DFT results

crystal  symmetry  system  measured  theory  remark  result
A15 Ta3Sn  -  nickel-for-tin substitution (NiSn), 1-in-8 replacement  -  DFT-r2SCAN  -  substitution energy 1.00 eV
NbCo2  Fd-3m  sodium-for-niobium substitution (NaNb), 1-in-8 replacement  -  PET-OMat-S (machine-learned potential)  -  substitution energy 2.32 eV
FeAlF6  P-31c  neutral aluminum-on-iron antisite (AlFe), 48-atom simulation cell, with respect to the elemental phases  -  DFT (LDA)  doubtful: it includes the strain energy of another functional's geometry  E_form -5.48 eV
BaSb2B2O7  R32  germanium-for-antimony substitution (GeSb), 1-in-8 replacement  -  r2SCAN+D3(BJ)  -  net magnetic moment of the simulation cell (spin only) 1 μB; highest spin moment of any atom 0.116 μB
(010)-oriented RaCoN3 surface  C2/m  6.7-Å-thick slab  -  HISS  doubtful: the run may have ended in a false, metastable or unconverged electronic or spin state  electron work function 2.59 eV
(110)-oriented full-Heusler TiFe2Si surface  -  8.0-Å-thick slab  -  PET-OMat-S (machine-learned potential)  -  γ_surf 2.59 J m⁻²
YCo2In  Pmma  aluminum-for-indium substitution (AlIn), 1-in-8 replacement  -  DFT-PBEsol  -  substitution energy -0.15 eV
(010)-oriented Ni2SeTe2 surface  P-1  10.6-Å-thick slab  -  DFT-HSE06  -  computed E_gap 0.00 eV
Au12In3Bi  Amm2  neutral gold vacancy (VAu) (site 4 of 7), 32-atom simulation cell, with respect to the elemental phases  -  DFT-r2SCAN  -  E_form 0.17 eV
Bi2Sb4STe8  Cm  two-dimensional crystal, 2-layer  -  r2SCAN+rVV10  -  E_vac − E_VBM 5.07 eV
CdHg2Te3  P3m1  neutral Hg vacancy (site 1 of 4), 36-atom cell, from the pure elements  -  MACE-MPA-0 (machine-learned potential)  -  E_form 0.90 eV
LuSBr  Pmmn  Se substituting for S, 1 in 8  -  HSE06+D3(BJ)  doubtful: it includes the strain energy of another functional's geometry  substitution energy 0.58 eV
Sr2InSn  P21/m  La substituting for Sr (next to 4 In and 3 Sn), 1 in 16  -  HSE12s  -  DOS within ~0.4 eV of EF 0.432 states/eV per atom
Cd5ZnS6  Pm  lithium-for-cadmium substitution (LiCd) (site 1 of 5), 1-in-20 replacement  -  DFT-HSE06  -  computed widest DOS gap near the Fermi level EF 2.284 eV; computed energy of the lowest unoccupied state relative to the highest occupied state 0.000 eV
Mg15Sc  P-6m2  lithium-for-magnesium substitution (LiMg) (site 3 of 5), 1-in-45 replacement  -  DFT-HSE06  -  substitution energy 0.03 eV
IrNi5  C2/m  -  -  DFT-HSE06  doubtful: it includes the strain energy of another functional's geometry  formation energy from the elements -0.04 eV per atom
chalcopyrite ZnSiP2  -  iridium-for-silicon substitution (IrSi), 1-in-10 replacement  undoped ZnSiP2 (I-42d): band gap = 2.07 eV (experimental pseudodirect gap quoted from Landolt-Börnstein)  HISS  doubtful  computed widest DOS gap near the Fermi level EF 0.735 eV
Zr8N3O2  C2/m  hafnium-for-zirconium substitution (HfZr) (next to 2 N and 2 O), 1-in-16 replacement  -  WC  doubtful: it includes the strain energy of another functional's geometry  substitution energy 0.12 eV
Ru4Ni  Immm  -  -  SevenNet-0 (machine-learned potential)  -  formation energy from the elements 0.07 eV per atom
ZnSe  R3m  neutral selenium vacancy (VSe) (site 4 of 4), 32-site supercell, μ_Se at the Se-rich limit  -  MS1  doubtful: it includes the strain energy of another functional's geometry  E_form 3.58 eV
BaSnZnSb2  Cc  sulfur-for-antimony substitution (SSb) (8-fold site), 1-in-12 replacement  -  HISS  doubtful  DOS within ~0.4 eV of EF 0.143 states/eV per atom
V5S8  C2/m  molybdenum-for-vanadium substitution (Mo_V) (site 2 of 3), 1-in-10 replacement  -  SevenNet-0 (machine-learned potential)  -  substitution energy 0.38 eV
Ti2ZnN  Cmcm  -  -  DFT (LDA)  -  volume per atom 12.0 Å3/atom
(10-10)-oriented UHg2 surface  P6/mmm  4.4-Å-thick slab  -  DFT-HSE06  -  magnetic moment 1.57 μ_B/atom
MgPtSn  P-62m  aluminum-for-platinum substitution (AlPt) (next to 3 Mg and 6 Sn), 1-in-9 replacement  -  DFT (LDA)  doubtful: it includes the strain energy of another functional's geometry  substitution energy 2.20 eV
TaV3Pt8Ni4  I222  -  -  N12  doubtful: it includes the strain energy of another functional's geometry  formation energy from the elements -0.43 eV per atom
Co2ZrSi2  I4/mmm  In substituting for Co, 1 in 10  -  DFT-r2SCAN  -  substitution energy 3.34 eV
(10-11)-oriented Ca4Pt3 surface  R-3m  8.3-Å-thick slab  -  DFT-r2SCAN  -  nearest-neighbor distance averaged over all atoms 2.826 angstrom; height difference between the highest and lowest nuclei in the film 7.280 angstrom; shortest interatomic contact 2.742 angstrom
(001)-oriented MoNi2 surface  I4/mmm  16.1-Å-thick slab  -  r2SCAN+rVV10  -  electron work function 4.25 eV
(10-10)-oriented C14 Nb2Ni3Si surface  -  4.2-Å-thick slab  -  DFT (LDA)  doubtful: it includes the strain energy of another functional's geometry  γ_surf 2.77 J m⁻²
(101)-oriented scheelite-type ZrGeO4 surface  -  4.4-Å-thick slab  -  DFT-PBEsol  -  E_vac − E_CBM 3.77 eV
Hf3PtS4Te4  P2/m  -  -  MS-PBEl  doubtful: it includes the strain energy of another functional's geometry  formation energy from the elements -0.83 eV per atom